DFT-PBEsol gives Zn2SiGeP3Sb in P1 a hole mass (harmonic mean over directions) of 0.201 m_e, a shear modulus (Hill average) of 45.33 GPa, a Young's modulus (Hill average) of 113.6 GPa, a highest zone-centre vibration of the computed cell of 455.9 cm⁻¹, an energy of mixing from Zn2Si2P3Sb and Zn2Ge2P3Sb in the C2 structure of -0.044 meV/atom and a Poisson's ratio (Hill average) of 0.253. DFT-HSE06 gives Cu substituting for Ni (next to 6 Au and 6 Ni) in Ni7Au2 in P-31m (1 in 21) (remark: doubtful: it includes the strain energy of another functional's geometry) a substitution energy of 0.37 eV. EV93 predicts that germanium on the phosphorus site ($\mathrm{Ge_{P}}$) (next to 4 Ga) in AsGa$_4$In$_2$P$_5$ in R3, No. 146 (1 out of 10) has a computed widest gap near the Fermi level of 1.133 eV and a computed gap between filled and empty levels of 0.000 eV. PET-OMAD-S (machine-learned potential) predicts that bromine on the sulfur site ($\mathrm{Br_{S}}$) (site 3 of 6) in ordered SnS$_{1.5}$Te$_{0.5}$ in P3m1, No. 156 (1 out of 18) (remark: doubtful: it includes the strain energy of another functional's geometry) has a substitution energy of -0.18 eV. Experimentally, Br2Cl4Rb2Zr (alloy, Fm-3m) has an optical gap of 3.78 eV (optical band gap). DFT (LDA) gives Br$_2$Cl$_4$Rb$_2$Zr in C2/m, No. 12 a computed band gap of 3.19 eV. MACE-MPA-0+D3(BJ) (machine-learned potential) predicts that MgZn2CdSSeTe2 in P1 has a transverse speed of sound in a polycrystal of 1.898 km/s and an elastic Debye temperature of 211.9 K. DFT-PBEsol gives AsMn$_2$V in Fm-3m, No. 225 an elastic constant C44 of 96.51 GPa, a Poisson's ratio (Hill average) of 0.323, a longitudinal speed of sound in a polycrystal of 6.834 km/s, a transverse speed of sound in a polycrystal of 3.491 km/s and an elastic Debye temperature of 518.9 K. rVV10 gives Mo$_3$Se$_7$TaTe in P3m1, No. 156 a density of states within about 0.4 eV of the Fermi level of 0.269 states/eV per atom. r2SCAN+SOC predicts that a (001)-oriented GeS$_2$Sc$_3$ surface in Immm, No. 71 (16.7 Å thick layer) has a work function of 2.62 eV. DFT-HSE06 gives Bi$_3$Mn$_2$ in R-3c, No. 167 a magnetic moment of 1.50 μB per atom. DD-PBE0 predicts that F$_6$PbZn in R-3, No. 148 has a computed gap between filled and empty levels of 6.140 eV. MACE-MPA-0 (machine-learned potential) predicts that a neutral copper-on-nickel antisite defect ($\mathrm{Cu_{Ni}}$) in Heusler CuNi$_2$Sb (32-atom supercell, referenced to the pure elements) has a formation energy of 0.51 eV. optB88-vdW gives Sn4S3SeTe4 in Cm a density of states within about 0.4 eV of the Fermi level of 0.410 states/eV per atom. v2-sregTM predicts that AlAu$_2$ in I4$_1$/amd, No. 141 has a density of states within about 0.2 eV of the Fermi level of 0.308 states/eV per atom. DFT-HSE06 gives a (100)-oriented Cu$_3$Rh surface in I4/mmm, No. 139 (5.5 Å thick layer) a density of states within about 0.2 eV of the Fermi level of 0.256 states/eV per atom. DFT-HSE06 gives the (11-20) surface of Al2AsSb in P3m1 (10.4 Å film) a mean distance to the nearest neighbour of 2.511 Å, a distance between the film's outermost nuclei of 9.230 Å and a shortest distance between two atoms of 2.389 Å. TM predicts that Na substituting for Ca in Ca2Pd3AuAl4 in P-4m2 (1 in 8) has a density of states within about 0.4 eV of the Fermi level of 0.470 states/eV per atom. HISS gives a neutral yttrium-on-iron antisite defect ($\mathrm{Y_{Fe}}$) in BFeY in P4/nmm, No. 129 (24-atom simulation cell) a density of states within about 0.4 eV of the Fermi level of 0.345 states/eV per atom, a spin polarisation near the Fermi level of 6.90 %, a net spin moment of the cell of 13.76 μB and a largest spin moment on one atom of 2.755 μB. HSE03 gives a (10-10) film of Sc6MnAs2 (about 12 Å thick (on the ordered crystal's own axes), with La for the outermost Sc) a density of states within about 0.2 eV of the Fermi level of 0.429 states/eV per atom, a spin polarisation near the Fermi level of 15.59 % and a largest spin moment on one atom of 3.393 μB. DFT (LDA) gives a neutral phosphorus monovacancy ($\mathrm{V_{P}}$) (site 2 of 5) in AlAsB$_5$P$_5$ in Pm, No. 6 (24-atom supercell, referenced to the pure elements) (remark: doubtful: it includes the strain energy of another functional's geometry) a formation energy of 4.75 eV. DFT-r2SCAN gives a (110)-oriented Fe$_4$Hf$_3$Ta surface in P4/mmm, No. 123 (8.7 Å thick layer) a mean distance to the nearest neighbour of 2.638 Å, a distance between the film's outermost nuclei of 6.785 Å and a shortest distance between two atoms of 2.549 Å. r2SCAN+rVV10 gives ScRuCoP2 in I-4m2 a formation energy of -0.99 eV per atom. r2SCAN+D3(BJ) gives bismuth on the selenium site ($\mathrm{Bi_{Se}}$) (site 1 of 4) in HfSeTe in P3m1, No. 156 (1 out of 16) a density of states within about 0.4 eV of the Fermi level of 0.198 states/eV per atom. DFT-HSE06 gives a (010)-oriented MgSn$_5$Te$_6$ surface in C2/m, No. 12 (19.8 Å thick layer) (remark: doubtful: it includes the strain energy of another functional's geometry) a surface energy of 0.28 J/m².